According to DFT-HSE06, Cu2FeBr4 (I-42m, #121) has a volume per atom of 27.2 Å^3/atom.
According to AM05, RbSnAlF6 (P1) (remark: doubtful: it includes the strain energy of another functional's geometry) has a formation energy per atom of -2.89 eV per atom.
According to HSE03, AuAg4In (P2/m, #10) has a volume per atom of 18.4 Å^3/atom.
According to rev-vdW-DF2, CdHg3Se2STe (Cm) has a volume per atom of 30.9 Å^3/atom.
At the DFT-r2SCAN level, SrPtAs (P-6m2, #187) shows a basal-plane ρλ of 11.51 10⁻¹⁶ Ω m², a ρλ along the c-axis of 42.81 10⁻¹⁶ Ω m² and a relative energy vs. the P63/mmc polymorph of -4.26 meV per atom.
At the DFT-r2SCAN level, ordered In0.4Al0.6N (R3m, #160) (biaxially strained by +2% in the (0001) plane) shows a volume per atom of 12.8 Å^3/atom.
At the HISS level, V2MoCo9 (P-3m1) shows a computed VBM–CBM gap of 0.00 eV.
At the HSE06+D3(BJ) level, Y4O4I3Br (Cm) shows a volume per atom of 24.0 Å^3/atom.
According to DFT-PBEsol, CuRh2 (I4/mmm) has a DOS within ~0.2 eV of EF of 1.395 states/eV per atom, a mean carrier speed at the Fermi energy of 3.250 10⁵ m/s, a Drude plasma energy ħω_p averaged over directions of 6.233 eV, a bare in-plane plasma frequency ωp,ab of 6.213 eV, an intraband plasma energy for polarisation parallel to the c axis of 6.271 eV and a bulk resistivity × MFP, directional mean of 5.188 10⁻¹⁶ Ω m².
According to DFT-HSE06, Mg4ZnCu3 (P4/mmm, #123) has a computed VBM–CBM gap of 0.00 eV.
According to DFT-PBEsol, In2Al3As3P2 (Imm2, #44) has a lowest q = 0 optical phonon frequency ν_opt (minus sign if imaginary) of 50.44 cm-1, a lattice thermal conductivity at 300 K, averaged over x, y and z of 17.22 W/(m K) and a direction-averaged lattice contribution to the thermal conductivity at 300 K with every element isotopically pure of 17.25 W/(m K).
At the PET-OMAD-S (machine-learned potential) level, LiNbO3-type MgTiO3 (R3c, #161) shows a bulk modulus of 167 GPa. In the lab, MgTiO3 (R-3) shows a bulk modulus of 161 GPa (single crystal, high-pressure single-crystal X-ray diffraction).
According to DFT-HSE06, MgCdHg2Se4 (I-42m, #121) has a unit-cell parameter a of 6.126 angstrom, a c-axis length of 12.17 angstrom, a D_calc of 6.210 g cm⁻³, a mean nearest-neighbour distance of 2.615 angstrom, a minimum first-shell distance around Mg of 2.584 angstrom and a maximum distance from Mg to its first-shell neighbors of 2.584 angstrom.
According to DFT (LDA), Ba2TiSnO6 (Fm-3m, #225) (remark: doubtful: the cell and its end members may not have kept one structure) has a ΔE_mix vs. Pm-3m BaSnO3 and Pm-3m BaTiO3 of -9.697 meV per atom.
At the DFT-r2SCAN level, TaIrTiAl (F-43m, #216) (remark: not the ground state) shows a total magnetic moment per atom of 0.74 μ_B/atom.
At the TASK level, AuBiOSe (P4/nmm, #129) (in the unit cell of AgBiOSe) shows a computed minimum vertical band gap of 0.919 eV.
According to DFT-HSE06, CoPtGe (F-43m) (remark: doubtful: a missing or small moment may come from starting with too little spin, or none; without LO-TO splitting) has a highest-frequency Γ mode without LO–TO splitting of 265 cm-1.
According to rMS-RPBEl, ZnTe (F-43m) (+1.5% uniaxial strain along [111], other dimensions held) has an elastic strain energy of 2.448 meV per atom and a uniaxial stress (+ tensile, − compressive) of 1.603 GPa.
At the DFT-r2SCAN level, BaAg2S2 (P-3m1, #164) shows a largest normal-mode wavenumber at the simulation cell's Brillouin-zone center of 255.4 cm-1.
According to rSCAN, Hf4ON (Cmmm, #65) (remark: doubtful: it includes the strain energy of another functional's geometry) has a formation energy per atom of -1.67 eV per atom.
At the MACE-MPA-0 (machine-learned potential) level, NaO2Cl (C2/c, #15) shows a lowest q = 0 optical phonon frequency ν_opt (minus sign if imaginary) of 65.96 cm-1.
According to DFT-HSE06, V3Ge (P4/mmm, #123) has a volume per atom of 13.2 Å^3/atom. When V3Ge (Pm-3n) is measured, the volume is 13.69 Å³/atom (diffraction).
At the vdW-DF3-opt2 level, W2ZrTiN4 (P3m1, #156) shows a computed VBM–CBM gap of 0.00 eV.
According to r2SCAN+rVV10, Ca6Ni3PdRh2 (Immm, #71) has a DOS within ~0.4 eV of EF of 0.487 states/eV per atom and a ΔE_mix vs. Fm-3m Ca2NiPd and Fm-3m Ca2NiRh of 2.425 meV per atom.
At the WC level, Li2YBiTe4 (P2/m, #10) shows a computed minimum vertical band gap of 1.393 eV.
According to PET-OMat-S (machine-learned potential), Ti2TaWC4 (P2/m, #10) has a bulk modulus of 285 GPa.
According to DFT-HSE06, V5Fe (P4/mmm, #123) (remark: without LO-TO splitting) has a highest-frequency Γ mode without LO–TO splitting of 347 cm-1.
According to DFT-HSE06, Ca2Ir3As (R-3m, #166) has a DOS within ~0.2 eV of EF of 0.325 states/eV per atom, a G_VRH of 63.95 GPa, a Hill-averaged Young's modulus of 168.9 GPa, a second-order elastic constant C11 of 275.9 GPa, a second-order elastic constant C12 of 98.73 GPa and a second-order elastic constant C13 of 99.35 GPa.
According to HSE03+SOC, BaZnGa2Al (I-4m2) (+1% uniaxial strain along [001]) has a volume per atom of 22.5 Å^3/atom.
According to DFT (LDA), WZn2Ag (P4/mmm, #123) (remark: doubtful) has a mean carrier speed at the Fermi energy of 7.634 10⁵ m/s.
At the DD-RSH-CAM level, Mg2Sc2S2Se3 (P-3m1, #164) shows a computed VBM–CBM gap of 2.73 eV.
According to DFT-r2SCAN, Al3NAs2 (I-4m2, #119) has a lowest q = 0 optical phonon frequency ν_opt (minus sign if imaginary) of 95.33 cm-1, a lattice thermal conductivity at 300 K, averaged over x, y and z of 23.66 W/(m K), a basal-plane (⊥ c) lattice thermal conductivity at T = 300 K of 26.65 W/(m K) and a direction-averaged lattice contribution to the thermal conductivity at 300 K with every element isotopically pure of 23.66 W/(m K).